Task: estimate the HSE06 result for emplectite (BiCuS2).
Answer: calculated min. direct gap 1.48 eV, calculated band gap in the presence of spin-orbit coupling 1.06 eV and calculated Eg^dir (with SOC) 1.21 eV
In the lab, it shows a band gap of 1.65 eV (approximate value) and a band gap of 1.65 eV.

Q: What does HSE06 give for Sr4P2BrCl [P2/m]?
A: The calculated min. direct gap is 2.17 eV and the calculated band gap in the presence of spin-orbit coupling is 2.16 eV.

Task: estimate the r2SCAN result for NaLi6SbO6 [R-3m].
Answer: calculated min. direct gap 3.68 eV and calculated band gap in the presence of spin-orbit coupling 3.68 eV

Task: estimate the HSE06 result for Zn2NiWO6 [P21/c].
Answer: calculated min. direct gap 3.67 eV and calculated band gap in the presence of spin-orbit coupling 3.52 eV

Task: estimate the HSE06 result for LuBiO4 [I41/a].
Answer: calculated min. direct gap 2.32 eV, calculated band gap in the presence of spin-orbit coupling 2.29 eV and calculated Eg^dir (with SOC) 2.33 eV

Task: estimate the HSE06 result for Cs2TaSBr5 [I4mm].
Answer: calculated min. direct gap 2.87 eV, calculated band gap in the presence of spin-orbit coupling 2.73 eV and calculated Eg^dir (with SOC) 2.78 eV

Q: What does HSE06 give for K4RaU3O12 [R-3m]?
A: The calculated min. direct gap is 4.04 eV, the calculated band gap in the presence of spin-orbit coupling is 3.28 eV and the calculated Eg^dir (with SOC) is 3.28 eV.

Task: estimate the HSE06 result for Ba(H2Se)(SeH)2 [Pmc21].
Answer: calculated min. direct gap 4.04 eV and calculated band gap in the presence of spin-orbit coupling 3.95 eV

Task: estimate the r²SCAN+rVV10 result for Na2MgZrTe4 [P2/m].
Answer: calculated min. direct gap 0.36 eV and calculated band gap in the presence of spin-orbit coupling 0.08 eV

Q: What does HSE06 give for TlCd2SbO6 [R3]?
A: The calculated min. direct gap is 1.54 eV, the calculated band gap in the presence of spin-orbit coupling is 1.47 eV and the calculated Eg^dir (with SOC) is 1.53 eV.

Q: What does r2SCAN give for Ag2CuMgF6 [P21/c]?
A: The calculated min. direct gap is 1.14 eV.

Task: estimate the HSE06 result for BaBiIO6 [P312].
Answer: calculated min. direct gap 4.09 eV, calculated band gap in the presence of spin-orbit coupling 3.67 eV and calculated Eg^dir (with SOC) 3.72 eV

Q: What does HSE06 give for Ga4BiAs3 [P-43m]?
A: The calculated min. direct gap is 0.32 eV and the calculated band gap in the presence of spin-orbit coupling is 0.00 eV.

Q: What does HSE06 give for Ag3Fe(AsO4)2 [C2/m]?
A: The calculated min. direct gap is 2.64 eV.

Q: What does r²SCAN+rVV10 give for AgAsSe2 [P3m1]?
A: The calculated min. direct gap is 0.44 eV.
When AgAsSe2 (rocksalt (B1), Fm-3m) is measured, the band gap is 0.9 eV.

Task: estimate the HSE06 result for hafnium trisulphide (HfS3) [P21/m].
Answer: calculated min. direct gap 2.02 eV, calculated band gap in the presence of spin-orbit coupling 1.96 eV and calculated Eg^dir (with SOC) 2.00 eV
In experiments on HfS3 (P21/m), the optical gap is 2.8 eV (ZrSe3 type, optical absorption). In experiments on HfS3 (monoclinic ZrSe3-type, P21/m), the smallest direct gap is 2.3 eV (nanostructure, UV-vis-NIR absorption).